DFT results

| Crystal | Symmetry | Case | Method | Remark | Result | experimental value |
|---|---|---|---|---|---|---|
| Ir1 Pd1 Rh1 | P-3m1 | (10-11) face, 9.2 Å thick film | r²SCAN | - | surface energy γ 2.20 J m⁻² | - |
| Sr3InCrO6 | R-3c | Tl substituting for In, 1 in 4 | GGA-PBEsol | not the ground state | substitutional energy 2.15 eV | - |
| Cd1 Mg1 O2 | Pmmn | - | SevenNet-0+D3(BJ) (machine-learned potential) | - | V/N 11.4 Å³ per atom | - |
| SrBiAs | Cmcm | neutral As-on-Bi antisite, 30-atom cell, from the pure elements | r²SCAN+rVV10 | doubtful: the cells may differ in a second way, such as a distortion that only some of them made, so their differences needn't come from the stated change | ΔE_f -0.03 eV | - |
| Ca2SnO4 | Pbam | Rh substituting for Sn, 1 in 4 | r²SCAN | - | theoretical HOMO-LUMO gap 0.403 eV | - |
| Ba8IrO2 | P-1 | neutral Ba vacancy (11-fold site), 33-atom cell, from the pure elements | GGA-PBEsol | - | ΔE_f 1.61 eV | - |
| Cu1 Rh1 Ti1 | I4mm | neutral Cu antisite on the Ti site, 27-atom cell, chemical potentials of the pure elements | r²SCAN | - | ΔE_f 1.63 eV | - |
| C2 Hf1 Ta1 | R-3m | neutral C vacancy defect, 28-atom cell, chemical potentials of the pure elements | r²SCAN | - | ΔE_f 1.26 eV | - |
| Br1 O2 Sr1 Tl1 | P2_1/m | (010) face, 8.7 Å thick film | PBEsol+D3(BJ) | doubtful: it includes the strain energy of another functional's geometry | surface energy γ 0.61 J m⁻² | - |
| Ag1 Br1 Cl5 Cs2 Cu1 | Fmm2 | - | rSCAN | - | theoretical energy gap 0.00 eV | - |
| YCoSb2 | P4/nmm | (101) surface, 7.8 Å film | PBEsol+DMFT | - | long-time d-shell moment in the paramagnet (maximum over sites) 0.506 μ_B; largest instantaneous d-electron local moment 1.463 μ_B; quasi-particle mass in units of the bare band mass 1.624 | - |
| Cd3 S1 Se1 Te4 Zn3 | Cm | - | MACE-MPA-0 (machine-learned potential) | - | isotropic shear modulus μ (Hill approximation) 15.82 GPa; aggregate Young's modulus Y (VRH) 42.24 GPa; frequency of the highest optical mode at Γ in the computed cell 238.0 cm-1; Poisson's ratio (Voigt–Reuss–Hill average) 0.335; longitudinal wave velocity of the polycrystalline aggregate 3.478 km s⁻¹; isotropic aggregate V_S 1.733 km s⁻¹ | - |
| Al6 Au1 Pd5 | P2/m | Pd-site Ag (site 2 of 3), 1/20 substitution | HSE | - | density of states N(E) averaged over approximately E_F ± 0.4 eV 0.231 states/eV per atom | - |
| Ga2AlN3 | C2221 | (110) surface, 12.7 Å film | HSE | - | theoretical energy gap 0.90 eV | Ga2AlN3 (alloy, P63mc): band gap = 4.09 eV (film, photoluminescence peak) |
| LaIr2B2C | I4/mmm | (100) surface, 5.8 Å film | HSE | doubtful | work function φ 4.11 eV | - |
| Fe1 N2 | Pnnm | (010) face, 6.8 Å thick film | r²SCAN+rVV10 | - | work function φ 4.11 eV | - |